## Ba₂NiReO₆ (space group Fm3̄m)
r2SCAN results
maximum site-projected spin moment: 1.720 μB
experiment: Ba2NiReO6 (six-layer hexagonal, P3m1): ordered moment = 1.6 μB (for Ni, along c, neutron powder diffraction)

## BaHfInSi₂ (space group Cmmm)
r2SCAN results
DOS within ~0.2 eV of E_F: 0.346 states/eV per atom

## LaB₆ (lanthanum hexaboride) (space group Pm3̄m)
PBE results
DOS within ~0.2 eV of E_F: 0.129 states/eV per atom

## Er₂Eu₃Ga₃ (space group P6₃/mcm)
PBE+U results
atomic volume: 29.3 Å^3/atom

## ordered Si₀.₅Ge₀.₅O₂ (space group P6₃mc)
rSCAN results
calculated E_gap: 4.74 eV

## Mg₃CTe (space group Pm3̄m), +1.2% biaxial strain parallel to (001)
PBEsol results
remark: doubtful
static dielectric constant ε_0: 30.3

## InAlPSb (space group R3m)
PBE results
DOS within ~0.2 eV of E_F: 0.417 states/eV per atom

## La₄Ni₃O₈ (La-438) (space group I4/mmm)
PBE results
lattice constant a: 3.966 Å
lattice parameter c: 26.34 Å
crystallographic density D_x: 6.891 g/cm³
average nearest-neighbor distance: 2.158 Å
shortest La–neighbor distance in the first coordination shell: 2.363 Å
longest center-to-vertex distance in the La coordination polyhedron: 2.639 Å
experiment: a = 3.963, c = 26.037 Å (15 K, neutron powder diffraction)

## Sn₂Pb₇Si (space group R3m)
PBE results
crystallographic density D_x: 7.145 g/cm³
average nearest-neighbor distance: 2.902 Å
lattice constant a: 4.813 Å
lattice parameter c: 59.63 Å
average of the 4 shortest interatomic distances from the Pb site: 2.987 Å

## MgSnO₂ (space group P4/nmm)
rev-vdW-DF2 results
calculated E_gap: 1.84 eV

## Sn₂PbZrO₆ (space group Fm3̄m)
MACE-MPA-0 (machine-learned potential) results
formation energy per atom: -1.64 eV atom⁻¹

## ordered Hf₀.₂₅Zr₀.₇₅O₂ (space group P4̄m2)
GW (G₀W₀@PBE) results
calculated E_gap: 5.65 eV

## Sr₂GaVO₆ (space group P4/mmm)
r2SCAN results
DOS within ~0.2 eV of E_F: 0.090 states/eV per atom

## IrAgCdSn (space group P2₁), +1.6% biaxial strain parallel to (100)
PBE results
longest center-to-vertex distance in the Ag coordination polyhedron: 3.444 Å
out-of-plane strain ε_⊥ for the (100) orientation: -1.185 %

## Cr₃Si₄As₂ (space group C222), in the V₃Si₄As₂ lattice
PBEsol results
magnetic moment per atom: 0.17 Bohr magnetons per atom

## CuFeSeTe (space group R3m)
PET-OMat-S (machine-learned potential) results
atomic volume: 18.8 Å^3/atom

## Co₆Ir (space group P3̄m1)
PBEsol results
crystallographic density D_x: 11.63 g/cm³
average nearest-neighbor distance: 2.440 Å
lattice constant a: 2.539 Å
lattice parameter c: 27.90 Å
average of the 12 shortest interatomic distances from the Ir site: 2.564 Å

## BiSbSe2Te, sheet, +4% uniaxial strain along a shortest lattice vector
PBE+D3(BJ) results
electron affinity χ: 4.89 eV

## AlBN₂ (space group P4̄m2)
HSE06@PBE results
calculated E_g (direct): 4.463 eV

## MnRuO3 (space group R3c), +2% biaxial strain in the (0001) plane, other dimensions held
RPBE results
remark: doubtful
DOS within ~0.2 eV of E_F: 0.431 states/eV per atom
spin polarisation near the Fermi level: 98.90 %
maximum site-projected spin moment: 3.697 μB

## CaPbTe₂ (space group P4/mmm), +2.4% biaxial strain parallel to (001)
PBE results
m_h* (harmonic average over directions): 0.180 m_e
strain energy per atom: 11.16 meV per atom
average in-plane normal stress (+ tensile, − compressive): 2.061 GPa

## In₄NP₂Sb (space group P4̄m2), [001], [100] shear strain component = +6.75%
r2SCAN results
remark: doubtful
DOS within ~0.2 eV of E_F: 0.035 states/eV per atom

## LaPd₃N₂I₂ (space group Cc)
r2SCAN results
DOS within ~0.4 eV of E_F: 0.332 states/eV per atom

## HfTa₂VSi₄ (space group Pmm2)
rev-vdW-DF2 results
remark: doubtful: it includes the strain energy of another functional's geometry
formation energy per atom: -0.29 eV atom⁻¹